Calculated properties

r2SCAN gives MgZn3O4 (P3m1) a ΔE_f of -1.95 eV per atom.

r2SCAN+rVV10 gives the (010) surface of InSbS3 (Cmc21) a specific surface energy of 0.13 J/m^2.

r2SCAN predicts that a (1 0 1) slab of HfTiIr (I4mm) has a specific surface energy of 2.34 J/m^2.

r2SCAN predicts that Ca3CrN3 (Cmcm) has an elastic shear modulus of 55 GPa and a Young's modulus of 139 GPa.

r2SCANh gives AgTeO3 (P21/m) an ion-clamped dielectric constant of 4.60, a lowest zone-center optical phonon frequency of 20 cm-1 and a highest Γ-point phonon frequency including LO–TO splitting of 794 cm-1.

r2SCAN predicts that BaLaAlO4 (P212121) has a magnetic moment of 0.00 μB/atom.

strained cells' stresses (r2SCAN+rVV10) predicts that Ba3TaP3O (Pnma) has a longitudinal elastic stiffness given to AMSET of 70 GPa.

HSE06 predicts that Li2Tl2GeTe4 (Fmm2) has a calculated smallest direct band-gap energy E_g,dir of 1.01 eV.

r2SCAN gives Ca3ZnO4 (R-3c) a ΔE_f of -2.66 eV per atom.

derived from displacements and Berry phases for the dielectric response (r2SCAN+U) gives Ag2NiMnO4 (P2/c) a mean infrared-active phonon frequency of 245 cm-1.

r2SCAN gives 2H-CuAlO2 a lattice contribution to the thermal conductivity at 300 K, maximized over direction (Boltzmann equation, r2SCAN functional) of 78.49 W m⁻¹ K⁻¹.

r2SCAN, with independent particles predicts that Ba3Mg4Sn4 (Immm) has an extinction coefficient κ of the film at a wavelength of 365 nm of 3.04 and a film refractive index at 365 nm of 1.83.

HSE06 gives zircon-type ScPO4 an atomic volume of 10.5 Å3/atom. Experimentally, it has a volume of 10.50 Å³/atom (diffraction).

r2SCAN gives RbReO4 (I41/a) a ΔE_f of -2.05 eV per atom. Measurements on it find a formation enthalpy of -1108 kJ/mol.

r2SCAN predicts that AgZnGaTe3 (P-4) has an ε_elec from r2SCAN of 9.46.

r2SCAN gives Heusler Rh2MnSn a ΔE_f of -0.59 eV per atom.

r2SCAN gives a (0 0 1) slab of Pb2ZrTiO6 (I4mm) (remark: may be polar) a specific surface energy of 1.49 J/m^2.

r2SCAN+rVV10 gives Sc4SeS5 (C2/m) an elastic shear modulus of 36 GPa and a Young's modulus of 90 GPa.

r2SCAN+U gives a (1 1 4) slab of LiGdMo2O8 (I-4) (remark: perhaps lowered by a distortion) a specific surface energy of 0.61 J/m^2.

HSE06 predicts that CaTe (F-43m) has a calculated smallest direct band-gap energy E_g,dir of 3.91 eV.

r2SCAN predicts that YPt2Zn4 (P42/mnm) has an atomic volume of 16.7 Å3/atom.

r2SCAN, with HSE06's ε∞ gives monoclinic Gd2O3 (C2/m) an ε(0) of 24.3. Measurements on Gd2O3 (Ia-3) find a static permittivity of 12 (approximate).

r2SCAN gives a (1 0 0) slab of HfZr5Si4 (P4/m) a work function φ of 3.59 eV.

r2SCAN predicts that Sc5Mg4 (I4/mmm) has a mass per unit volume of 2.48 g/cc, an energy relative to competing phases of 46 meV/atom, an E_coh of 2.99 eV per atom and a density of states at the Fermi level of 0.92 per eV per atom.